{"formula": "orthorhombic CdHgTe2", "sg": "Pmc2_1, #26", "xc": "Stillinger-Weber (force field)", "average volume per atom [Å³ per atom]": 33.8}
{"formula": "rhombohedral Mg2STe", "sg": "R3m, #160", "xc": "PET-MAD-S 1.6 (machine-learned potential)", "average volume per atom [Å³ per atom]": 27.8}
{"formula": "rock-salt CaO", "case": "+0.8% [110] uniaxial strain", "xc": "DFT (LDA)", "average volume per atom [Å³ per atom]": 13.1, "experiment": "unstrained CaO (Fm-3m): volume 13.91 Å³/atom (diffraction)"}
{"formula": "AgAlSnS4", "sg": "I-4", "xc": "hybrid DFT (HSE06)", "average volume per atom [Å³ per atom]": 24.5}
{"formula": "Al3InP2Sb2", "sg": "Cm", "xc": "DFT (PBEsol)", "average volume per atom [Å³ per atom]": 25.6}
{"formula": "TaN2F4", "sg": "P-1", "xc": "rVV10", "remark": "doubtful: the cell's symmetry or starting geometry may have kept it from a lower structure", "average volume per atom [Å³ per atom]": 16.8}
{"formula": "monoclinic Ta3Nb3As3Sb2P", "sg": "C2, #5", "case": "biaxially strained by -0.75% in the (001) plane", "xc": "PET-MAD-S 1.6+D3(BJ) (machine-learned potential)", "average volume per atom [Å³ per atom]": 17.9}
{"formula": "orthorhombic Pb5Si3", "sg": "Amm2, #38", "xc": "r2SCAN+SOC", "average volume per atom [Å³ per atom]": 32.2}